DFT results

TASK gives Cs2PbZn2Se4 (cesium lead zinc selenide) in C2/m, No. 12 (with the lattice vectors of Cs2PbZn2S4) a calculated minimum direct band gap of 2.425 eV.
M08-HX predicts that cubic double perovskite NbAlSr2O6 (+3% [111] uniaxial strain) has a calculated minimum direct band gap of 7.515 eV.
M06-2X gives t-HfO2 a calculated minimum direct band gap of 9.363 eV. Measurements on HfO2 (monoclinic, P21/c) find a smallest direct gap of 5.61 eV (powder, 300 K, diffuse reflectance).
r2SCAN predicts that ordered Mg0.75Zn0.25Se0.25Te0.75 in Cm, No. 8 (under biaxial strain of +0.75% in the (100) plane) has a calculated minimum direct band gap of 2.176 eV.
PBE0+SOC predicts that ordered CdS0.2Se0.6Te0.2 in R3m, No. 160 has a calculated minimum direct band gap of 1.121 eV.
r2SCAN predicts that pyrite-type RuS2 in Pa-3 has a calculated minimum direct band gap of 1.169 eV. Experiment gives it a smallest direct gap of 1.85 eV.
HSE06 gives Al4In2P3As3 in P3m1, No. 156 (with the lattice vectors of Ga2Al4P3As3) a calculated minimum direct band gap of 2.507 eV.
GW (G0W0 from PBE) predicts that rock-salt NaCl in Fm-3m has a calculated minimum direct band gap of 8.133 eV. Experimentally, NaCl (Fm-3m) has a band gap of 8.4 eV (rocksalt, 80 K, direct, Γ15(3/2)-Γ1 interband threshold, optical absorption).
OFR2 predicts that Pb4BeSSe4 in R3m, No. 160 has a calculated minimum direct band gap of 1.235 eV.
HISS gives CdHg6S7 in R3m a calculated minimum direct band gap of 0.975 eV and a m_h* (harmonic average over directions) of 0.236 m_0.
DD-r²SCANH predicts that SrGeS2 in R-3m, No. 166 has a calculated minimum direct band gap of 2.489 eV.
HISS+SOC predicts that GaBrI2 in C2/m, No. 12 has a calculated minimum direct band gap of 3.834 eV.